Simulation summary

S3Sn2Te (No. 156) / r2SCAN+D3(BJ) / cell length a 3.761 Å / lattice parameter c 12.29 Å
aluminum gallium nitride Al2GaN3 (No. 139), C_N center (next to 2 Al and 4 Ga), sublattice concentration 1/15 / HSEsol / calculated widest DOS gap near the Fermi level EF 3.104 eV / calculated highest occupied to lowest unoccupied eigenvalue gap 0.000 eV; vs experiment: Al2GaN3 (alloy, P63mc): band gap 4.87 eV (film, optical transmittance and reflectance)
Cs4HfZrI12 (R-3m), neutral I vacancy (next to 1 Zr), 36-atom cell / PBEsol / largest local magnetic moment (spin contribution) 0.386 μB
C2HfSi, thin (11-20)-oriented layer, approximately 10 Å thick, indexed in the ordered unit cell, with V on the outermost Hf sites / PBEsol / net magnetization 0.08 μB/atom
H2LaO2Y (No. 129) / r2SCAN+rVV10 (remark: doubtful: it includes the strain energy of another functional's geometry) / energy relative to the composition-weighted average of LaOH and YOH in their P4/nmm forms 22.58 meV per atom
Al3AsN2 (No. 44), neutral As_Al center (4-fold site), 30-atom cell, μi = μi(pure element) / PBE+D3 (remark: doubtful: it includes the strain energy of another functional's geometry) / energy of formation 2.41 eV
zirconium titanium nitride ZrTiN (No. 65), (100) slab, thickness t = 3.5 Å / PBEsol / calculated E_gap 0.00 eV
La4Mg3Zn intermetallic (No. 229) / PW91 / density of states N(E) averaged over approximately EF ± 0.4 eV 1.021 states/eV per atom
CaZn2Sb2 (P-3m1), In substituting for Zn, 1 in 12 / PBE / ΔE_sub 0.67 eV
gallium aluminum antimonide Ga2Al3Sb5 (No. 5), (100) slab, thickness t = 14.6 Å / PBEsol / calculated E_gap 0.38 eV
hexagonal lithium iodide, S_I center, sublattice concentration 1/18 / PBE0 / calculated widest DOS gap near the Fermi level EF 4.038 eV / calculated highest occupied to lowest unoccupied eigenvalue gap 2.037 eV / M_tot per cell 1 μB / largest local magnetic moment (spin contribution) 0.478 μB; vs experiment: LiI (P63mc): optical gap 6.12 eV (film, exciton spectrum)
tantalum(IV) selenide (No. 194), two-dimensional (2D) nanosheet, 4-layer / PBE+D3(BJ) / average nearest-neighbor distance 2.596 Å / z_max − z_min of the atomic positions 22.44 Å / average interlayer distance d 6.354 Å
beryllium iron nickel silicide BeFeNiSi (No. 216) / WC / calculated E_gap 0.00 eV
wurtzite InP (P63mc), (10-10) surface, 14.6 Å film / PBE / ionisation energy 5.14 eV; vs experiment: InP (F-43m): ionisation energy 5.75 eV
TaSn3Se8 (P2/m), sheet, 2 layers / PBE+D3(BJ) / electron work function 5.26 eV
W2MoS5Se, Br substituting for S (site 4 of 5) in a sheet, 1 in 15 / WC (remark: doubtful) / electron affinity χ 4.44 eV